Simulation summary

[PBEsol] ordered In0.5Ga0.5Se0.25Te0.75 in R3m, No. 160: density of states within about 0.2 eV of the Fermi energy = 0.368 states/eV per atom
[PBEsol] ordered Sr0.5Ca1.5RuGa in Cm, No. 8: atomic volume = 28.6 Å3/atom
[PBEsol] Mn-Fe-Co compound Mn5Fe2Co7 in P4/mmm, No. 123: isotropic aggregate V_S = 3.658 km s⁻¹, Debye temperature derived from elastic moduli = 543.8 K
[PET-OMat-S (machine-learned potential)] YRh2B2C in I4/mmm, No. 139: atomic volume = 12.4 Å3/atom
[TASK] Sc-Co-In compound Sc3CoIn2 in P4/mmm, No. 123, under 15 GPa: density of states within about 0.2 eV of the Fermi energy = 0.354 states/eV per atom
[MACE-MPA-0+D3(BJ) (machine-learned potential)] C3H6NSb in C2/c, No. 15, under 2 GPa (remark: doubtful: it relaxed to a cell whose proportions differ from the given one's by over 8%): atomic volume = 11.2 Å3/atom [experimental value: C3H6NSb (C2/c) at ambient pressure: volume = 12.48 Å³/atom (173 K, diffraction)]
[r²SCAN] Ir-Co-Al compound Ir2CoAl4 in P4/mmm, No. 123: density of states within about 0.2 eV of the Fermi energy = 0.313 states/eV per atom, spin polarization ratio near the Fermi energy = 37.04 %, arithmetic mean of the Voigt and Reuss shear moduli = 75.04 GPa, Young's modulus (Voigt–Reuss–Hill average) = 197.3 GPa, elastic stiffness constant C11 = 311.2 GPa, elastic stiffness constant C12 = 78.76 GPa
[SevenNet-l3i5 (machine-learned potential)] Au-Hg compound AuHg4 in I4/m, No. 87: min. optical phonon freq. at Γ (imag. as negative) = -29.23 cm-1
[PBEsol] Cr-Co-Al compound CrCoAl in I4mm, No. 107: density of states within about 0.2 eV of the Fermi energy = 0.969 states/eV per atom, mean Fermi speed = 1.606 10⁵ m/s, arithmetic mean of the Voigt and Reuss shear moduli = 120.6 GPa, Young's modulus (Voigt–Reuss–Hill average) = 302.8 GPa, elastic stiffness constant C11 = 387.3 GPa, elastic stiffness constant C12 = 87.84 GPa
[PBEsol] YCr2Ge2 (yttrium chromium germanide) in I4/mmm, No. 139, cell parameters taken from YCr2Si2: magnetic moment = 0.00 μB per atom
[PBEsol] Ag2ZnGeSe2Te2 in P1, No. 1: ρ = 5.850 g/cm^3, average nearest-neighbour interatomic distance = 2.508 Å, lattice constant a = 7.375 Å, length of lattice vector b = 7.414 Å, c-axis length = 8.455 Å, mean distance between the zinc site and the 3 closest atoms = 2.507 Å
[vdW-DF] C16H4F6P2Te2 in P-1: hole eff. mass (directional harmonic avg.) = 1.644 m_0